At the PBE0@PBE level, a sheet of WTe2 shows a calculated smallest direct gap of 2.040 eV. According to DFT-LDA, a sheet of SnAsSe3 has a VBM depth below vacuum of 5.28 eV. At the revPBE level, Ti2W3CN4 (P3m1) (-0.5% biaxial strain in the (0001) plane) shows a calculated bandgap energy of 0.00 eV. At the DFT (PBE) level, a sheet of GeBi2Se2Te2 (remark: doubtful) shows an EA of 5.55 eV. At the LAK level, ZrSb2O (Cmmm) shows a DOS within ~0.2 eV of E_F of 0.547 states/eV per atom. At the DFT (PBEsol) level, Ba2MnCrO6 (P4/mmm) (remark: not the ground state) shows a magnetic moment of 0.50 μ_B/atom. At the DFT (PBE) level, Fe2PtNi9 (P4/mmm) shows a V/N of 11.5 Å^3/atom. At the PET-MAD-S 1.6 (machine-learned potential) level, Sn2GeSeTe2 (P-3m1) ((10-10) biaxial strain, ε = -1%) shows a V/N of 28.5 Å^3/atom. According to PET-OMAD-S (machine-learned potential), Lu2ScIn9 (P-3m1) (-1.6% biaxial strain in the (11-20) plane) has an elastic strain energy of 3.541 meV per atom and an average in-plane normal stress (+ tensile, − compressive) of -1.619 GPa. At the DFT (r2SCAN) level, Sc3Al2InN6 (P1) (P1-ordered) shows a calculated bandgap energy of 1.86 eV. Experiment gives BaTiO3 (Pm-3m) a volume of 12.86 Å³/atom (diffraction). According to DFT (PBEsol), cubic BaTiO3 (Pm-3m) has a V/N of 12.5 Å^3/atom. At the DFT (PBEsol) level, Sr2ZnN2 (I4/mmm) (+2% (001) biaxial strain, out-of-plane dimension fixed) shows a lowest optical phonon frequency at Γ (imaginary shown as negative) of 109.6 cm-1.